Simulation summary

Crystal	Space group	System	experimental value	Theory	Remark	Computed bandgap energy [eV]
rhombohedral GeSi₂N₄	No. 160	external pressure of 4 GPa	-	HSE06@PBE	-	3.95
SnGeSi2O8	Imm2	at 10 GPa	-	HSE06@PBE	-	4.96
orthorhombic calcium indium arsenide (Ca₃In₂As₄)	No. 58	-	-	PBE	-	0.25
trigonal Ga₄TeSe₃	No. 156	-	-	HSE06@PBE	-	1.15
rhombohedral potassium chromium sulfide (KCrS₂)	No. 166	-3.6% biaxial strain parallel to (0001)	-	B3LYP	-	2.76
tetragonal SnGeO₂	No. 129	-	-	HSE06@PBE	-	1.31
orthorhombic Sn₂SSe	No. 38	-1% biaxial strain parallel to (001)	-	rev-vdW-DF2	doubtful	0.18
gamma-LiBO₂	-	-1.5% strain applied along the [001] axis	unstrained LiBO2 (P21/c): optical gap 7.56 eV (vacuum-UV transmission cutoff)	HSE06@PBE	-	9.27
rhombohedral In₂PBr	No. 160	-	-	PBE+D3(BJ)	-	1.15
orthorhombic Al₂Se₂ClBr	No. 25	+2.4% biaxial strain parallel to (001)	-	PBE0	-	2.99
spinel CdIn₂Se₄	-	-	CdIn2Se4 (phase not stated): band gap 1.55 eV (298 K)	PBEsol	-	0.00
tungsten selenide (WSe₂)	-	sheet, at the lattice parameters of WS₂	-	HSE06@PBE	-	1.92
cadmium chloride (CdCl₂)	-	sheet, both in-plane lattice constants changed by +0.8%	-	LDA	-	3.94
body-centered tetragonal ZnO	-	-	ZnO (P63mc): band gap 3.37 eV (powder, 10 K, photoluminescence)	GW (G₀W₀@PBEsol)	-	1.93
cubic TiWNi₄ intermetallic	No. 216	-	-	SCAN	-	0.00
Cu2Sc3GaO8	R-3m	+1.5% biaxial strain in the (11-20) plane	-	r2SCAN	-	0.00
tetragonal Li₃PS₄	No. 121	+1% strain applied along the [110] axis	-	PBEsol	-	2.79
NaLiCl2	P4/mmm	-3% biaxial strain in the (001) plane	-	B3LYP	-	7.34
PtPdNi2Si4	Pm	-	-	PW91	-	0.00
tetragonal calcium gallium tantalum nitride (Ca₂GaTaN₄)	No. 99	at the lattice parameters of Sr₂GaTaN₄	-	revPBE	-	0.86
rock-salt MgS	Fm-3m	+1% biaxial strain in the (001) plane	-	GW (G₀W₀@PBEsol)	-	4.10
Mg2Pb	Fm-3m	+1% uniaxial strain along [110]	-	r2SCAN+D3(BJ)	doubtful: so small a gap may close between the k-points	0.02
Ti5CN4	R-3m	on the lattice of Hf5CN4	-	LDA	-	0.00
alpha-LiAlO₂	No. 166	-0.5% biaxial strain parallel to (0001)	-	HSE06@PBE	-	8.47